Computed values

1. La3TiAs5 [P63/mcm, #193]: GGA-PBE formation enthalpy -1.26 eV per atom
2. Cs3Bi2Mn2O9 [R32, #155]: r²SCAN+U formation enthalpy -1.50 eV per atom
3. In2AlI7 [P1, #1]: r²SCAN+rVV10 average volume per atom 43.1 Å3/atom
4. MnVO4 [I41md, #109]: HSE largest site-resolved magnetic moment 2.64 Bohr magnetons, saturation magnetization 0.83 T, energy of the lowest non-ferromagnetic order relative to the ferromagnetic state 10 meV per magnetic atom
5. Cr5CoB4 [P4/m]: GGA-PBE bulk modulus B_0 294 GPa
6. Cd(OH)Br [P63mc, #186]: HSE computed minimum direct band gap 2.89 eV
7. alpha-NaMnO2 [C2/m]: GGA-PBE average volume per atom 10.8 Å3/atom [experiment: volume 10.70 Å³/atom (diffraction)]
8. KAg2InSb2 [P21/m]: GGA-PBE density ρ 5.68 g/cc, formation energy ΔE_cp relative to the most competing phases 79 meV/atom, E_coh 2.40 eV per atom, electronic DOS g(E_F) 0.27 per eV per atom
9. KMnTe2 [I-4m2]: GGA-PBE average volume per atom 33.6 Å3/atom
10. K2NiP2 [Cmcm]: GGA-PBE average volume per atom 26.2 Å3/atom [experiment: volume 24.76 Å³/atom (diffraction)]
11. Ni9Sn [Cmmm, #65]: r²SCAN (remark: the magnetic order is undecided) net magnetization 0.52 μB per atom
12. TiV2C3 [P63/mmc, #194]: r²SCAN average volume per atom 9.4 Å3/atom
13. MgH2 [I41/amd, #141]: HSE computed minimum direct band gap 5.80 eV
14. TlAu3S2 [R-3m, #166]: r²SCAN+rVV10 average volume per atom 27.4 Å3/atom
15. anti-bixbyite Be3P2: diffusion Monte Carlo on cohesion (with LDA's fixed nodes, against r²SCAN+rVV10) diffusion Monte Carlo correction to the cohesive energy -0.42 eV per atom
16. AgPN2 [I-42d]: r²SCAN+rVV10 density ρ 6.33 g/cc, E_coh 4.30 eV per atom
17. Gd2Th5O13 [P1]: r²SCAN, quasi-harmonic to first order direction-averaged linear expansion coefficient α_L(300 K) computed with the r2SCAN functional 8.5 10⁻⁶/K, r²SCAN mean coefficient of linear thermal expansion (CLTE) between 300 and 1000 K 9.4 10⁻⁶/K, r2SCAN Grüneisen parameter γ at 300 K 1.89
18. β-MnO2 [P42/mnm, #136]: r²SCAN+U bulk modulus B_0 249 GPa [experiment: bulk modulus 260 GPa (pyrolusite, isothermal)]
19. MgZnC [F-43m]: r²SCAN net magnetization 0.00 μB per atom
20. CuInI2 [I4/mcm, #140]: r²SCAN+rVV10 formation enthalpy -0.32 eV per atom
21. ZrOS [R-3m, #166]: r²SCAN+D4 net magnetization 0.00 μB per atom
22. RbEu2F5 [I4/mcm]: GGA-PBE density ρ 5.19 g/cc, formation energy ΔE_cp relative to the most competing phases 80 meV/atom, E_coh 4.71 eV per atom, electronic DOS g(E_F) 0.07 per eV per atom
23. CuNiFe4O8 [C2/m]: r²SCAN+U net magnetization 0.21 μB per atom
24. LiAlO2 [P63mc]: r²SCAN formation enthalpy -2.94 eV per atom [experiment: LiAlO2 (phase not stated): formation enthalpy -284.5 kcal/mol, or -3.084 eV/atom]
25. MnV2O6 [I-42d, #122]: r²SCAN+U largest site-resolved magnetic moment 3.95 Bohr magnetons, saturation magnetization 0.00 T, energy of the lowest non-ferromagnetic order relative to the ferromagnetic state -0.6 meV per magnetic atom
26. Zr2Ir2SnSe [I-42d, #122]: GGA-PBE density ρ 10.18 g/cc, E_coh 6.28 eV per atom
27. SrSiO3 [Pna21, #33]: r²SCAN net magnetization 0.00 μB per atom
28. ErFe2B2 [I4/mmm, #139], spin polarisation off: GGA-PBE formation enthalpy -0.45 eV per atom
29. Mn3Fe3SiP2 [P-62m, #189]: r²SCAN largest site-resolved magnetic moment 3.18 Bohr magnetons, saturation magnetization 1.51 T, absolute value of the spin polarization at E_F 31 %, energy of the lowest non-ferromagnetic order relative to the ferromagnetic state 59 meV per magnetic atom
30. Nb2AlC MAX phase, compare: mixture: LDA against the same mixture energy above the competing phase assemblage in the local-density approximation -21 meV/atom
31. B19 Mg0.5Cd0.5: r²SCANh net magnetization 0.00 μB per atom
32. Na3TaO4 [P2/c], element: Ta: PBEsol+U+V (U and V by linear response) largest atomic magnetic moment from PBEsol+U+V 0.00 Bohr magnetons